(N2S3)(AsF6)2 (space group C2); r²SCAN+D4; calculated minimum vertical gap between the valence and conduction bands: 2.53 eV
PaSiN3 (space group R-3c); DFT-HSE06; calculated minimum vertical gap between the valence and conduction bands: 2.35 eV
BiMn2O2(PO4) (space group Cmcm); r²SCAN+U; calculated minimum vertical gap between the valence and conduction bands: 2.49 eV
orthorhombic Rb2NbClF6 (space group Fmm2); HSE06+D3; calculated minimum vertical gap between the valence and conduction bands: 5.11 eV; density: 3.05 g/cm³
tetragonal NaBa2CuO4 (space group I4/mmm); DFT-r2SCAN; calculated minimum vertical gap between the valence and conduction bands: 1.31 eV
tetragonal barium chromate (BaCrO4) (space group I41/a); DFT-PBE; calculated minimum vertical gap between the valence and conduction bands: 2.65 eV [experimental value: BaCrO4 (Pnma): band gap 2.63 eV (powder, UV-visible diffuse reflectance)]
rhombohedral In2Se2S (space group R-3m); DFT-HSE06; calculated minimum vertical gap between the valence and conduction bands: 1.31 eV
rhombohedral TlZn3GaO6 (space group R3m); DFT-HSE06; calculated minimum vertical gap between the valence and conduction bands: 2.06 eV